Within DFT (PBEsol), HfZrO4 [P4/mmm, No. 123] (at 10 GPa) is found to have a length of lattice vector a of 3.531 Å, a c-axis lattice parameter of 4.994 Å, a calculated density of 8.898 g/cc, an avg. NN distance r_NN of 2.160 Å, a shortest Zr–X distance (X in the first shell) of 2.166 Å and a longest Zr bond length in the first coordination shell of 2.166 Å. Al2AsSb [P-4m2] (+1% biaxial strain in the (001) plane) was studied in DFT (PBE), where its length of lattice vector a equals 4.274 Å, its c-axis lattice parameter equals 5.923 Å, its calculated density equals 3.846 g/cc, its avg. NN distance r_NN equals 2.570 Å, its shortest As–X distance (X in the first shell) equals 2.538 Å and its longest As bond length in the first coordination shell equals 2.538 Å. Ga3InCdMgO8 [R3m, No. 160] was studied in DFT (LDA) (remark: doubtful), where its harmonic average of the effective mass of holes over crystal directions equals 3.359 m0. Within DFT (PBEsol), a 2D slab of Mo2WS4TeSe is found to have a calculated minimum direct band gap of 1.685 eV. Within DFT (PBEsol), Ni5Pd3 [P2/m, No. 10] is found to have a shortest Ni–X distance (X in the first shell) of 2.487 Å and a longest Ni bond length in the first coordination shell of 2.723 Å. Within DFT (PBE), SnGe [Pmma, No. 51] (-0.8% axial strain in the [100] direction) (remark: doubtful) is found to have a density of states within about 0.2 eV of the Fermi energy of 0.086 states/eV per atom. BiRbO3 [Pm-3m, No. 221] was studied in DFT (PBE), where its V/N equals 16.7 Å3/atom. AlGa3Sb2As2 [Cm, No. 8] was studied in PET-MAD-S 1.6 (machine-learned potential), where its frequency of the lowest Γ-point optical mode (negative values denote imaginary frequencies) equals 54.40 cm-1. Within DFT (PBEsol), Al2LuLaO6 [Imm2, No. 44] is found to have an electron band mass of 0.84 m0. A sheet of NaSbSeTe (+2.4% uniaxial strain along a shortest lattice vector) was studied in DFT (PBEsol), where its electron affinity (EA) equals 4.47 eV. Mo3ReS6Se2 [P3m1] was studied in rev-vdW-DF2, where its calculated bandgap equals 0.00 eV. Within HSE06@PBE, Al2SeS [P-3m1, No. 164] is found to have a calculated bandgap of 1.96 eV. tetragonal scheelite VBiO4 was studied in DFT (PBEsol), where its V/N equals 12.6 Å3/atom. Experiment gives VBiO4 (Pbcn) a volume of 13.51 Å³/atom (diffraction). Mo3RuSi8 [Cmmm, No. 65] (+2% axial strain in the [010] direction) was studied in DFT (PBEsol), where its density of states within about 0.4 eV of the Fermi energy equals 0.366 states/eV per atom, its ΔE vs. the undeformed cell equals 6.655 meV per atom and its applied uniaxial stress (σ > 0 for tension) equals 7.184 GPa. Mn2SnTiO6 [R3] was studied in PBE+U, where its calculated minimum direct band gap equals 2.016 eV. rock-salt SrS [Fm-3m] was studied in GW (G0W0 from LDA), where its calculated bandgap equals 4.15 eV. When SrS (Fm-3m) is measured, the band gap is 4.32 eV (an indirect gap, at an unstated temperature). AuPt [R-3m, No. 166] (under biaxial strain of +1.6% in the (0001) plane) was studied in optB88-vdW, where its density of states within about 0.2 eV of the Fermi energy equals 0.644 states/eV per atom and its average band velocity magnitude at E_F equals 5.825 10⁵ m/s. Within DFT (PBEsol), Ca5OSe4 [I4/mmm, No. 139] (at 2 GPa) is found to have a V/N of 22.5 Å3/atom. Mg4S3Te [Pm] (+0.75% uniaxial strain along [010]) was studied in PET-MAD-S 1.6 (machine-learned potential), where its V/N equals 25.1 Å3/atom. A 2D slab of Ge4S2SeTe was studied in hybrid DFT (HSE06) (remark: doubtful), where its ionisation energy equals 4.43 eV. Within DFT (LDA), GeSi3O8 [P2/m, No. 10] (under biaxial strain of +3% in the (001) plane) is found to have a calculated minimum direct band gap of 3.132 eV. Within r2SCAN+rVV10, PtCu2Au [F-43m, No. 216] is found to have a density of states within about 0.2 eV of the Fermi energy of 0.332 states/eV per atom and an average band velocity magnitude at E_F of 7.907 10⁵ m/s. Within DFT (PBEsol), TiZrO4 [Pmn2_1, No. 31] (under biaxial strain of -0.8% in the (010) plane) is found to have a ΔE vs. the undeformed cell of 1.406 meV per atom and an average in-plane normal stress (+ tensile, − compressive) of -1.406 GPa. Within DFT (r2SCAN), Cd10SSe9 [Cm, No. 8] (under +4.5% shear between [010] and [100]) is found to have a harmonic average of the effective mass of holes over crystal directions of 0.262 m0. Within DFT (LDA), rock-salt TaC [Fm-3m, No. 225] (remark: without LO-TO splitting) is found to have a top zone-centre optical mode of 569 cm-1. Fe14CoNi [Cmmm] (-1.5% biaxial strain in the (001) plane, other dimensions held) was studied in DFT (PBE), where its density of states within about 0.4 eV of the Fermi energy equals 0.879 states/eV per atom, its spin polarization ratio near the Fermi energy equals -1.06 %, its max. atomic spin moment m_s equals 2.480 μB, its ΔE vs. the undeformed cell equals 7.527 meV per atom and its average in-plane normal stress (+ tensile, − compressive) equals -6.582 GPa. Within DFT (PBE), a sheet of InTe is found to have a harmonic average of the effective mass of holes over crystal directions of 2.634 m0. Within DFT (PBE), Al5Ta [R-3c, No. 167] (+0.75% axial strain in the [0001] direction) is found to have a V/N of 16.4 Å3/atom. PtRb2Cl4 [P4/mmm, No. 123] (+3% axial strain in the [110] direction) was studied in DFT (PBE), where its V/N equals 32.8 Å3/atom. WMoTe4 [P-6m2] was studied in rev-vdW-DF2, where its bulk elastic modulus equals 40 GPa. InAgRb2F6 [Fm-3m, No. 225] was studied in hybrid DFT (HSE06), where its calculated minimum direct band gap equals 3.640 eV. Within PET-OMat-S (machine-learned potential), FeMnNi [I4mm] (remark: not the ground state) is found to have a V/N of 11.3 Å3/atom.